Computed values

Compound	Symmetry	Case	Theory	Volume [Å³ per atom]	measured
NaAg4Br5	C2/m	-	MACE-MPA-0 (machine-learned potential)	26	-
Na2Cd3Te4	P-43m	at 1 GPa	PBEsol	32	-
ordered BaTe0.25Se0.75	Pm-3m	-	PBE	39	-
face-centered cubic Pd	-	-	GFN1-xTB (tight binding)	16	volume 14.75 Å³/atom (diffraction)
LaAgO2	R-3m	external pressure of 10 GPa	AM05	18	-
WTeO6	P4mm	-	PBE+U	15	-
NiCu	Pm-3m	-	LDA	10	-
fcc Ir	Fm-3m	-	LAK	15	volume 14.15 Å³/atom (diffraction)